First-principles data

Q: What does HSE give for Nb substituting for W (next to 11 Pd and 1 W) in W3Pd13 [Amm2] (1 in 6)?
A: The density of states N(E) averaged over approximately E$_{F}$ ± 0.4 eV is 0.504 states/eV per atom.

Task: estimate the r²SCAN result for SrCu$_{2}$Se$_{2}$ [P-3m1, No. 164].
Answer: lattice parameter a 4.161 Å and length of lattice vector c 7.018 Å

Q: What does r²SCAN give for YTi$_{2}$Ru$_{3}$ [P4/mmm, No. 123]?
A: The E$_{form}$ is -0.63 eV atom⁻¹.

Task: estimate the HSE result for CrCoP [Pnma, No. 62].
Answer: total magnetic moment per atom 1.32 Bohr magnetons per atom

Q: What does r²SCAN give for a (010)-oriented surface of Sc$_{3}$TeSe [P2$_{1}$/m, No. 11] (3.9 Å film)?
A: The density of states N(E) averaged over approximately E$_{F}$ ± 0.2 eV is 0.957 states/eV per atom.

Q: What does GGA-PBEsol give for BaPt [P63/mmc]?
A: The mean atomic volume is 29.5 Å^3/atom.
Experiment gives it a volume of 30.01 Å³/atom (293 K, diffraction).

Task: estimate the SevenNet-0 (machine-learned potential) result for HfZn$_{3}$Al$_{2}$Ga [C2/m, No. 12].
Answer: incompressibility 78 GPa

Q: What does EAM (force field) give for a (100)-oriented surface of Ni$_{3}$Fe [P4/nmm, No. 129] (7.3 Å film)?
A: The surface energy γ is 1.98 J/m^2.

Q: What does HSE give for a two-dimensional (2D) nanosheet of cobalt monoselenide (CoSe) [R-3m, No. 166] (1 layer) (remark: doubtful: it includes the strain energy of another functional's geometry)?
A: The E$_{form}$ is 0.18 eV atom⁻¹.

Q: What does r²SCAN+rVV10 give for a sheet of SnSeTe?
A: The lattice parameter a is 3.963 Å and the thickness excluding van der Waals radii is 10.07 Å.

Task: estimate the HSE result for the (110) surface of Ru5Pt4 [I4/mmm] (11.5 Å film) (remark: doubtful: it includes the strain energy of another functional's geometry).
Answer: surface energy γ 2.44 J/m^2

Task: estimate the HISS result for the point defect Mo$_{\mathrm{V}}$ in VRh$_{3}$ [Pm-3m, No. 221] (1 in 8).
Answer: density of states N(E) averaged over approximately E$_{F}$ ± 0.4 eV 0.382 states/eV per atom

Task: estimate the r²SCAN result for a neutral As-on-B antisite (next to 1 P) in B6P3AsSb2 [Cm] (36-atom cell, from the pure elements).
Answer: energy of formation 3.68 eV

Q: What does GGA-PBEsol give for the point defect Va$_{\mathrm{C}}^{0}$ (site 4 of 4) in HfTa$_{5}$C$_{6}$ [P4/mmm, No. 123] (48-atom cell, from the pure elements)?
A: The energy of formation is 0.64 eV.

Task: estimate the r²SCAN result for Sn$_{5}$CdTe$_{6}$ [C2/m, No. 12].
Answer: average distance between Te and its 6 nearest neighbours 3.162 Å

Task: estimate the LDA result for the point defect Pb$_{\mathrm{In}}$ in UNi$_{4}$In [F-43m, No. 216] (1 in 4) (remark: doubtful: it includes the strain energy of another functional's geometry).
Answer: substitution energy E$_{sub}$ 0.91 eV